{"formula": "LaYGaAl", "sg": "#216", "case": "substitutional Ge impurity at the Al site, substitution level 1/16", "xc": "HSE", "substitution energy [eV]": -0.59}
{"formula": "LaFe3Ge2", "sg": "#194", "case": "neutral interstitial O, supercell size: 36 atoms", "xc": "HSE", "remark": "doubtful", "M_tot per cell [Bohr magnetons]": 47.94}
{"formula": "(100)-oriented Ag3PTe4 surface", "sg": "#31", "case": "4.3 Å thick layer", "xc": "HSE", "EA [eV]": 3.82}
{"formula": "MnFeGa2", "sg": "#123", "case": "neutral Ga-on-Mn antisite defect, supercell size: 32 atoms", "xc": "r²SCAN", "electronic density of states near the Fermi level (within about 0.4 eV) [states/eV per atom]": 0.459, "spin polarisation near the Fermi level [%]": -18.68, "M_tot per cell [Bohr magnetons]": 41.52, "highest spin magnetic moment among all atomic sites [Bohr magnetons]": 3.452}
{"formula": "ScNbO4", "sg": "#30", "case": "substitutional Sb impurity at the Nb site, substitution level 1/8", "xc": "HSE", "remark": "doubtful: it includes the strain energy of another functional's geometry", "substitution energy [eV]": 4.98}
{"formula": "(010)-oriented Au3Sb2 surface", "sg": "#55", "case": "4.2 Å thick layer", "xc": "GGA-PBEsol", "specific surface energy [J/m^2]": 0.41}
{"formula": "SrRh4Ga6", "sg": "#187", "case": "neutral interstitial H, 33-atom supercell, referenced to the pure elements", "xc": "GGA-PBEsol", "defect formation energy [eV]": -0.18}
{"formula": "MgO", "sg": "#72", "case": "substitutional N impurity at the O site (site 1 of 3), substitution level 1/24", "xc": "r²SCAN", "substitution energy [eV]": 5.97}
{"formula": "MnIr5Sn6", "sg": "#189", "case": "close dopant pair", "xc": "HSE", "remark": "doubtful: it includes the strain energy of another functional's geometry", "pair association energy (negative favors association) [eV]": 0.257}
{"formula": "(010)-oriented YNbO4 surface", "sg": "#13", "case": "16.2 Å thick layer", "xc": "HSE", "calculated minimum direct energy gap [eV]": 4.875, "experiment": "bulk YNbO4 (monoclinic fergusonite, C2/c): band gap = 4.55 eV (powder, UV-vis diffuse reflectance)"}
{"formula": "ZrHg", "sg": "#123", "case": "substitutional Ta impurity at the Zr site, substitution level 1/16", "xc": "vdW-DF", "remark": "doubtful: it includes the strain energy of another functional's geometry", "substitution energy [eV]": 1.16}
{"formula": "ZrTi2N4", "sg": "#63", "xc": "SOGGA", "electronic density of states near the Fermi level (within about 0.4 eV) [states/eV per atom]": 0.102}
{"formula": "(010)-oriented PbCdOCl2 surface", "sg": "#14", "case": "12.1 Å thick layer", "xc": "DFT-LDA", "calculated band-gap energy [eV]": 3.25}
{"formula": "(001)-oriented Zr2Ti2C3 surface", "sg": "#12", "case": "5.3 Å thick layer", "xc": "HSEsol", "electron work function [eV]": 3.37}
{"formula": "MgZnSi2P4", "sg": "#82", "case": "substitutional Be impurity at the Mg site, substitution level 1/5", "xc": "LC-ωPBE", "calculated maximum bandgap in the neighbourhood of the Fermi energy [eV]": 6.394, "calculated occupied-unoccupied gap [eV]": 6.394}
{"formula": "MgZn2Te3", "sg": "Cmc21", "case": "(110) surface, 12.8 Å film", "xc": "N12", "remark": "doubtful: it includes the strain energy of another functional's geometry", "specific surface energy [J/m^2]": 0.19}
{"formula": "Ti3InS6", "sg": "#148", "xc": "GGA-PBEsol", "electronic density of states near the Fermi level (within about 0.4 eV) [states/eV per atom]": 0.415}
{"formula": "CsRb3Zn2Sn2", "sg": "#6", "case": "substitutional Li impurity at the Zn site, substitution level 1/8", "xc": "r²SCAN", "M_tot per cell [Bohr magnetons]": 0.997, "highest spin magnetic moment among all atomic sites [Bohr magnetons]": 0.098}
{"formula": "Ti2Cr", "sg": "I4/mmm", "case": "(101) surface, 11.6 Å film", "xc": "GGA-PBEsol", "electronic density of states near the Fermi level (within about 0.2 eV) [states/eV per atom]": 1.714}
{"formula": "Cd4Hg2Se5Te", "sg": "#8", "xc": "r²SCAN", "calculated maximum bandgap in the neighbourhood of the Fermi energy [eV]": 0.290, "calculated occupied-unoccupied gap [eV]": 0.290}
{"formula": "BaCaAg2Zn2", "sg": "P-3m1", "case": "(11-20) surface, 4.7 Å film", "xc": "HSEsol+SOC", "calculated band-gap energy [eV]": 0.00}
{"formula": "CaLa2Ag5Au", "sg": "#38", "xc": "r²SCAN", "electronic density of states near the Fermi level (within about 0.4 eV) [states/eV per atom]": 0.631, "excess enthalpy over a mechanical mixture of P6/mmm CaLa2Ag6 and P6/mmm CaLa2Au6 [meV per atom]": -14.61}
{"formula": "MnFe", "sg": "#166", "xc": "GGA-PBEsol", "a [Å]": 3.921, "length of lattice vector c [Å]": 4.800, "D_calc [g/cm^3]": 8.637, "mean nearest-neighbour distance [Å]": 2.400, "mean Mn–neighbor distance (8 nearest neighbors) [Å]": 2.401}
{"formula": "MgVO2", "sg": "#141", "case": "substitutional Na impurity at the Mg site, substitution level 1/8", "xc": "SOGGA11-X", "M_tot per cell [Bohr magnetons]": 1, "highest spin magnetic moment among all atomic sites [Bohr magnetons]": 2.635}
{"formula": "Hf2Pt9Sb", "sg": "P4/mmm", "case": "neutral Pt vacancy (site 1 of 4), 24-atom cell, from the pure elements", "xc": "GGA-PBEsol", "defect formation energy [eV]": 0.64}
{"formula": "Li4ScIn3Te8", "sg": "#12", "xc": "GGA-PBEsol", "atomic volume [Å^3/atom]": 26.1}
{"formula": "RbCuMnTeS", "sg": "#20", "xc": "GGA-PBEsol", "remark": "not the ground state", "highest spin magnetic moment among all atomic sites [Bohr magnetons]": 4.064, "excess enthalpy over a mechanical mixture of I-4m2 RbCuMnTe2 and I-4m2 RbCuMnS2 [meV per atom]": 21.18}
{"formula": "InGa3As2Sb2", "sg": "#35", "case": "substitutional Ge impurity at the As site, Ge doping level: 12.5%", "xc": "r²SCAN", "a [Å]": 8.468, "lattice parameter b [Å]": 8.522, "length of lattice vector c [Å]": 6.022, "mean dopant–neighbour distance over the 4 closest atoms [Å]": 2.502, "volume change per atom [%]": -0.137}
{"formula": "MoSi2", "sg": "#62", "case": "substitutional Al impurity at the Si site (10-fold site), substitution level 1/16", "xc": "MACE-MPA-0 (machine-learned potential)", "substitution energy [eV]": 0.26}
{"formula": "(110)-oriented Fe3Co2Ni surface", "sg": "#99", "case": "3.5 Å thick layer", "xc": "GGA-PBEsol", "electronic density of states near the Fermi level (within about 0.2 eV) [states/eV per atom]": 1.096, "spin polarisation near the Fermi level [%]": -66.61, "highest spin magnetic moment among all atomic sites [Bohr magnetons]": 2.900}
{"formula": "Ru4Co", "case": "(0001) slab, ~11 Å thick ({111} of the parent cubic lattice)", "xc": "r²SCAN", "electronic density of states near the Fermi level (within about 0.2 eV) [states/eV per atom]": 1.250, "spin polarisation near the Fermi level [%]": 4.34, "highest spin magnetic moment among all atomic sites [Bohr magnetons]": 1.924}
{"formula": "BaSr5ZrO8", "sg": "#71", "xc": "r²SCAN", "D_calc [g/cm^3]": 4.870, "mean nearest-neighbour distance [Å]": 2.363, "a [Å]": 7.174, "lattice parameter b [Å]": 7.347, "length of lattice vector c [Å]": 10.28, "mean Sr–neighbor distance (6 nearest neighbors) [Å]": 2.580}